[PBE+D3(BJ)] LiGaGe in P63mc: electronic DOS in a window of about ±0.2 eV centered on the Fermi energy = 0.076 states/eV per atom
[DFT (PBEsol)] hexagonal ZnLiGe in P6₃mc: electronic DOS in a window of about ±0.2 eV centered on the Fermi energy = 0.307 states/eV per atom, unscreened plasma energy averaged over polarisation directions = 6.754 eV, in-plane Drude plasma frequency = 5.132 eV, intraband plasma frequency ωp (E ∥ c) = 9.174 eV, bulk resistivity × MFP, directional mean = 11.03 10⁻¹⁶ Ω m², in-plane ρλ product = 17.46 10⁻¹⁶ Ω m²
[PBE+D3(BJ)] cubic Mg₂SiS₄ in Fd3̄m: computed direct band gap = 1.196 eV
[PET-OMAD-S (machine-learned potential)] rhombohedral zinc silicon nitride in R3̄m, +1.6% biaxial strain in the (0001) plane, other dimensions held: elastic strain energy = 9.329 meV per atom, mean in-plane normal stress in the tension-positive convention = 10.67 GPa
[DFT-LDA] cubic trichromium silicide in Pm3̄n: volume per atom = 11 Å3/atom; vs experimental value: volume 11.81 Å³/atom (diffraction)
[HSE06@PBE] SrGaSnH in P3m1, +1.6% biaxial strain in the (0001) plane: computed energy band gap = 0.9 eV
[PET-OMAD-S (machine-learned potential)] rhombohedral CuBe in R3̄m: vL (polycrystal) = 5.989 km s⁻¹, polycrystalline transverse sound velocity = 3.272 km s⁻¹, Debye temperature from elastic wave velocities = 513.5 K
[r2SCAN+D3(BJ)] trigonal Zn₂MgS₃ in P3m1: computed energy band gap = 3.0 eV
[PET-OMAD-S (machine-learned potential)] Sn3STe2 in P-3m1 (remark: without LO-TO splitting): maximum zone-center phonon frequency (no LO-TO splitting) = 172 1/cm
[r2SCAN meta-GGA] SrAl4 in I4/mmm, on the lattice of SrGa4: electronic DOS in a window of about ±0.2 eV centered on the Fermi energy = 0.243 states/eV per atom
[vdW-DF] zircon (ZrSiO₄): volume per atom = 11 Å3/atom; vs experimental value: volume 10.94 Å³/atom (diffraction)
[GW (G0W0@LDA)] Al3AsSb2 in P3m1, +3% uniaxial strain along [0001], other dimensions held: computed energy band gap = 0.6 eV
[vdW-DF-cx] tetragonal ordered Ga₀.₅Al₀.₅Sb in P4̄m2 (remark: doubtful): average electron effective mass = 0.04 m_e
[DFT (PBE)] cubic beryllium carbide in Fm3̄m: volume per atom = 7 Å3/atom; vs experimental value: volume 6.77 Å³/atom (diffraction)
[GW (G0W0@PBE)] cubic K₃IO in Pm3̄m: computed energy band gap = 2.3 eV
[DFT (PBEsol)] hexagonal CdSrGe in P6̄m2: lowest q = 0 optical phonon frequency ν_opt (minus sign if imaginary) = 47.87 1/cm, basal-plane resistivity due to electron-phonon scattering at 300 K = 78.90 μΩ·cm, 300 K lattice-scattering resistivity along c = 95.63 μΩ·cm, electron-phonon coupling constant λ = 0.573, electronic mean free path at T = 300 K = 3.528 nm
[r2SCAN meta-GGA] tetragonal TaTi₂ZrN₄ in P4mm: volume per atom = 10 Å3/atom
[MACE-MPA-0 (machine-learned potential)] rock-salt NaBr in Fm-3m, -2% uniaxial strain along [001]: volume per atom = 27 Å3/atom; vs experimental value: unstrained NaBr (Fm-3m): volume 26.65 Å³/atom (305 K, diffraction)
[HSE06 hybrid DFT] VB2 in R-3m, on the lattice of MoB2: computed energy band gap = 0.0 eV; vs experimental value: unstrained VB2 (phase not stated): band gap 0 eV (metallic, no gap)
[r2SCAN meta-GGA] trigonal Zr₂VCN₂ in P3m1: electronic DOS in a window of about ±0.2 eV centered on the Fermi energy = 0.394 states/eV per atom
[PET-MAD-S 1.6+D3(BJ) (machine-learned potential)] trigonal BAlP₂ in P3m1: lowest q = 0 optical phonon frequency ν_opt (minus sign if imaginary) = 137.8 1/cm, Tr(κL)/3 at 300 K = 68.97 W/(m·K), basal-plane (⊥ c) lattice thermal conductivity at T = 300 K = 70.21 W/(m·K), c-axis component of the lattice thermal conductivity tensor at 300 K = 66.49 W/(m·K), mean κ_lat of the monoisotopic crystal at T = 300 K = 70.02 W/(m·K)
[DFT (PBEsol)] TiNi2Ga in Fm-3m, on the lattice of TiNi2Sn: mean nearest-neighbour (NN) spacing = 2.615 Å, ⟨dNN⟩ (Ga site, 8-fold coordination) = 2.615 Å
[DFT (PBEsol)] tetragonal IrZrSi₃ in I4mm: crystal density = 7.702 g/cm^3, mean nearest-neighbour (NN) spacing = 2.431 Å, a-axis lattice constant = 4.060 Å, cell length c = 9.619 Å, ⟨dNN⟩ (Zr site, 17-fold coordination) = 3.139 Å
[r2SCAN meta-GGA] WMoGeSi in P3m1: in-plane ρλ product = 22.84 10⁻¹⁶ Ω m², c-axis resistivity–mean free path product = 13.86 10⁻¹⁶ Ω m²